Sc2C (R-3m): calculated and measured properties

Lattice constant c: expt.: 16.346 Å (295 K, powder X-ray diffraction) | calculated: DFT-PBEsol 16.48 Å; DFT-r2SCAN 16.55 Å
Lattice constant a: expt.: 3.337 Å (295 K, powder X-ray diffraction) | calculated: DFT-PBEsol 3.298 Å; DFT-r2SCAN 3.335 Å